bridgmanite (MgSiO3) (Pnma), -0.75% uniaxial strain along [100] by rigid-ion Morse (force field) → volume per atom 8.7 Å³ per atom [lab value: unstrained MgSiO3 (Pnma): volume 8.12 Å³/atom (diffraction)]
CoF3 (R-3c) by DFT-PBE → volume per atom 12.2 Å³ per atom [lab value: volume 12.09 Å³/atom (diffraction)]